We ran G₀W₀@r2SCAN (with r2SCAN's spin-orbit coupling added) on the cesium yttrium zinc telluride CsYZnTe3 (#63) and found that its theoretical excess of the least direct gap over the band gap by G0W0 with spin-orbit coupling is 0.01 eV.

We ran r²SCAN on the palladium selenide PdSe (#131) and found that its energy of formation is -0.35 eV/atom.

We ran strained cells' stresses (r2SCAN) on the magnesium zinc phosphide MgZn2P2 (#164) and found that its longitudinal modulus, as AMSET was given it is 138 GPa.

We ran r²SCAN on the Ca-Pd-Bi compound Ca2Pd3Bi4 (#139) and found that its density is 8.94 g/cm³, its energy above competing phases is 32 meV/atom, its cohesive energy is 3.43 eV/atom and its states at Fermi level is 0.42 per eV per atom.

We ran r²SCAN on Zn4TeSe2S (#121) and found that its lattice thermal conductivity in its best direction at 300 K by the Boltzmann equation in r2SCAN is 12.80 W/(m K).

When FeCo3Al2 (P4/mmm) is calculated with Meep, on r2SCAN+rVV10, the wire-grid extinction ratio at 193 nm is 26.5 dB and the wire-grid transmittance at 193 nm is 28 %.

When MgCN2 (R-3m) is calculated with strained cells' levels (r2SCAN, without spin-orbit coupling), the holes' deformation potential is 2.3 eV.

When the chromium titanium oxide Cr2TiO5 (#63) is calculated with r2SCAN+U, the shear modulus is 94 GPa and the Young's modulus is 242 GPa.

We ran r2SCAN, for the best-conducting or the mean polarisation on the hafnium copper germanide HfCuGe2 (#129) (remark: above a zero of ε1 at 1.81 eV that is too damped to count) and found that its energy of the lowest plasmon for the best-conducting or the mean polarisation is 18.10 eV.

We ran r²SCAN on NaRa3Ti5Ta3O21 (#36) and found that its shear modulus is 82 GPa and its Young's modulus is 210 GPa.

We ran Boltzmann equation in r2SCAN+U, with V's mass set to 300 on CrVO4-type VPO4 (#63) (temperature: 300, mass of: V, mass: 300.0) (remark: without scattering by spins) and found that its mean lattice thermal conductivity at 300 K by the Boltzmann equation in r2SCAN+U, with one element's mass changed is 18.30 W/(m K), its lattice thermal conductivity in its best direction at 300 K by the Boltzmann equation in r2SCAN+U, with one element's mass changed is 21.60 W/(m K), its lattice thermal conductivity in its worst direction at 300 K by the Boltzmann equation in r2SCAN+U, with one element's mass changed is 15.36 W/(m K), its ratio of the best direction's lattice thermal conductivity to the worst's at 300 K by the Boltzmann equation in r2SCAN+U, with one element's mass changed is 1.41, its mean lattice thermal conductivity with one isotope of each element at 300 K by the Boltzmann equation in r2SCAN+U, with one element's mass changed is 18.31 W/(m K) and its lattice thermal conductivity along a at 300 K by the Boltzmann equation in r2SCAN+U, with one element's mass changed is 21.60 W/(m K).

We ran r²SCAN on the (02-21) facet of V-Mo compound V6Mo (#148) and found that its surface energy is 2.99 J/m2.

When the scandium indium nitride ScIn3N4 (#8) (temperature: 300, mass of: Sc, mass: 114.8) is calculated with Boltzmann equation in r2SCAN, with Sc's mass set to 114.8, the share of the lattice thermal conductivity that is tunnelling between modes at 300 K by the Boltzmann equation in r2SCAN, with one element's mass changed is 0.00 %, the share of the heat-carrying phonons' scattering that is by four-phonon collisions at 300 K by the Boltzmann equation in r2SCAN, with one element's mass changed is 7.0 %, the free path beyond which half of the heat is carried at 300 K by the Boltzmann equation in r2SCAN, with one element's mass changed is 175.0 nm, the lattice thermal conductivity along a at 300 K by the Boltzmann equation in r2SCAN, with one element's mass changed is 73.84 W/(m K), the lattice thermal conductivity along b at 300 K by the Boltzmann equation in r2SCAN, with one element's mass changed is 82.95 W/(m K) and the lattice thermal conductivity along c at 300 K by the Boltzmann equation in r2SCAN, with one element's mass changed is 73.69 W/(m K).

We ran GGA-PBEsol on the titanium nitride Ti3N2 (#167) and found that its bulk modulus is 244 GPa.

When Co23B6 (Fm-3m) is calculated with r2SCAN+DMFT at 600 K with a fixed double counting, the resistivity's change with a tenth of the assumed scattering rate is 17 % and the paramagnet's electronic thermal conductivity at 600 K by DMFT is 20.1 W/(m K).

When L21 TmAg2In is calculated with r²SCAN, the width of the hyperbolic range of photon energy is 0.00 eV, the chroma C* is 8, the lightness L* is 82, the redness a* is -2, the yellowness b* is 7 and the least plasma energy over polarisations is 5.09 eV.

When β-TeO3 (wavelength: 193, thickness: 2000, diameter: 80, bias: 5, gap: HSE06, bands: semilocal) is calculated with AMSET (on r2SCAN's bands), the mobility of electrons in the photodiode is 70.5 cm²/(V s) and the mobility of holes in the photodiode is 6.0 cm²/(V s).

When the (210) facet of barium indium arsenide BaInAs (#129) is calculated with r2SCAN+rVV10, the surface energy is 0.51 J/m2.

We ran r²SCAN on the zinc palladium fluoride ZnPdF6 (#148) and found that its theoretical band gap is 2.16 eV.

When CuHg2AlS4 (I-4) is calculated with HSE06 with spin-orbit coupling, the inversion energy by HSE06 (negative if inverted) is 1.37 eV, the band gap by HSE06 with spin-orbit coupling is 1.37 eV and the topological band gap by HSE06 is 0.00 eV.

When Mn3V2Si3O12 (Ia-3d) is calculated with r2SCAN+U, the shear modulus is 63 GPa and the Young's modulus is 167 GPa.

We ran HSE06, with r2SCAN's spin-orbit correction on NbSeSCl2 (#12) (wavelength: 355, thickness: 2000, diameter: 80, bias: 5, gap: HSE06, bands: semilocal) and found that its theoretical band gap in the photodiode is 2.00 eV.

When karrooite (MgTi2O5) (#63) (temperature: 300, mass of: Mg, mass: 112.4) is calculated with Boltzmann equation in the hybrid HSE06, with Mg's mass set to 112.4, the share of the lattice thermal conductivity that is tunnelling between modes at 300 K by the Boltzmann equation in HSE06, with one element's mass changed is 8.27 %, the share of the heat-carrying phonons' scattering that is by four-phonon collisions at 300 K by the Boltzmann equation in HSE06, with one element's mass changed is 6.0 %, the free path beyond which half of the heat is carried at 300 K by the Boltzmann equation in HSE06, with one element's mass changed is 60.3 nm, the lattice thermal conductivity along a at 300 K by the Boltzmann equation in HSE06, with one element's mass changed is 8.46 W/(m K), the lattice thermal conductivity along b at 300 K by the Boltzmann equation in HSE06, with one element's mass changed is 7.00 W/(m K) and the lattice thermal conductivity along c at 300 K by the Boltzmann equation in HSE06, with one element's mass changed is 7.45 W/(m K).

We ran QSGW with the vertex on warwickite MgScO(BO3) and found that its band gap by QSGW with the vertex is 8.74 eV and its least direct gap by QSGW with the vertex is 8.74 eV.

We ran r²SCAN on the (10-18) facet of Sc-Ag-Ga compound Sc3AgGa2 (#164) and found that its work function is 3.59 eV.

When the hafnium zinc antimonide Hf5ZnSb3 (#193) is calculated with r2SCAN+rVV10, the density is 12.19 g/cm³, the energy above competing phases is -32 meV/atom, the cohesive energy is 5.43 eV/atom and the states at Fermi level is 0.40 per eV per atom.

We ran r²SCAN on CaGa9ZrO15(BO3) (#176) and found that its energy of formation is -2.39 eV/atom.

When MgAl2O4 spinel (#227) is calculated with r2SCAN, at 300 K with vibrations, the volume at 300 K with vibrations by r2SCAN is 9.55 Å³ per atom. Experiment gives it a volume of 9.42 Å³/atom (diffraction).

When the Ba3In2O5F2(001) surface (#139) is calculated with r²SCAN, the ionization energy is 3.45 eV.

When InAl2N3 (Cmc21) is calculated with G₀W₀@r2SCAN, with spin-orbit coupling where it matters, averaged at 300 K, over all directions, the mean hole mass by G0W0 is 1.70 mₑ.

We ran HSE06+D3 on Ge3Te4 (#166) and found that its energy of formation is -0.05 eV/atom.

We ran r2SCAN+rVV10 on the CuZnAuSiTe4(110) surface (#82) and found that its surface energy is 0.54 J/m2.